DFT-r2SCAN gives silver bromide (AgBr) (space group P4̄2₁m, tetragonal) a volume of 25.2 Å³/atom. Measurements on AgBr (Fm-3m) find a volume of 24.04 Å³/atom (diffraction).

constrained RPA (on r2SCAN's bands without spin) predicts that MoOBr₂ (space group Immm, orthorhombic) has a Hund's coupling J in the frontier d bands by constrained RPA of 0.25 eV, a ratio of the cost of moving an electron between two ions to its orbitals' spread by hopping of 0.96, a ratio U/W of the frontier d bands by constrained RPA of 0.44 and a repulsion U in the frontier d bands by constrained RPA of 2.8 eV.

DFT-r2SCAN gives PtTcO4 (space group I41md) a volume of 11.0 Å³/atom.

DFT-r2SCAN gives zirconium niobium oxide (ZrNbO₄) (space group I4₁md, tetragonal) an energy above competing phases of 95 meV/atom and a states at Fermi level of 0.35 per eV per atom.

DFT-r2SCAN predicts that VCoRuSi (space group P4/nmm) has a formation energy of -0.54 eV/atom.

DFT-r2SCAN predicts that Sr4CaSi2 (space group P21/m) has a volume of 35.1 Å³/atom.

DFT-r2SCAN gives lithium niobium oxide (LiNb₂₄O₂₄) (space group Pm3̄m, cubic) (non-spin-polarized) a volume of 12.3 Å³/atom.

DFT-r2SCAN predicts that CO₂ (space group Pbcn, orthorhombic) has a formation energy of -1.35 eV/atom.

DFT-r2SCAN predicts that Nb3In6Si (space group P4bm) has a formation energy of -0.10 eV/atom.

DFT-r2SCAN gives tantalum niobium iron arsenide (TaNb₄Fe₄As₄) (space group I4/m, tetragonal) a net magnetic moment of 0.00 μB/atom.

r2SCAN+rVV10 gives K₄Re₂OCl₁₀ (space group I4/mmm, tetragonal) a net magnetic moment of 0.00 μB/atom.

r2SCAN+rVV10 gives RuIrO5 (space group Pmn21) a formation energy of -0.94 eV/atom.

DFT-r2SCAN predicts that the (101) surface plane of TcTe₂O₆ (space group P4̄2₁m, tetragonal) has a surface energy of 0.60 J/m2.

AFQMC on the volume (with the RPA's size correction) predicts that tungsten molybdenum nitride (W₂MoN₆) (space group P6̄2m, hexagonal) has a volume by AFQMC of 9.43 Å³ per atom, a correction by AFQMC to the volume of -0.7 % and a bulk modulus by AFQMC of 337 GPa.

DFT-r2SCAN predicts that gallium ruthenium niobium oxide (GaRuNbO₆) (space group P312, trigonal) has a volume of 10.6 Å³/atom.

DFT-r2SCAN predicts that yttrium iron germanide (YFe₂Ge₂) (space group I4/mmm, tetragonal) (element: Fe) has a range of the isomer shifts of ⁵⁷Fe's sites of 0.00 mm/s and a quadrupole splitting of ⁵⁷Fe of 0.05 mm/s.

DFT-r2SCAN gives rubidium neodymium tantalum oxide (RbNdTa₂O₆) (space group P1, triclinic) a volume of 14.9 Å³/atom.

DFT-r2SCAN gives SrCuS₂O₆ (space group P2₁, monoclinic) a density of 3.81 g/cm³, an energy above competing phases of 45 meV/atom and a cohesive energy of 4.67 eV/atom.

DFT-r2SCAN predicts that scandium rhodium oxide (ScRh₃O₆) (space group Pc, monoclinic) has a formation energy of -1.62 eV/atom.

DFT-r2SCAN gives potassium manganese oxide (KMnO₄) (space group Pnna, orthorhombic) a calculated band gap of 2.24 eV.

DFT-HSE06 predicts that BiCuP₂Se₆ (space group R3̄, rhombohedral) has a calculated least direct gap of 2.01 eV. Measurements on BiCuP2Se6 (P-31c) find a band gap of 1.2 eV (powder, 295 K, diffuse reflectance).

r2SCAN+U gives copper tungsten oxide (Cu₃WO₅) (space group C2/m, monoclinic) a density of 6.52 g/cm³ and an energy above competing phases of 142 meV/atom.

DFT-r2SCAN gives ZnAlN (space group Pm) a net magnetic moment of 0.00 μB/atom.

DFT-r2SCAN predicts that La₂Be₂GeSi (space group P6₃mc, hexagonal) has a bulk modulus of 82 GPa.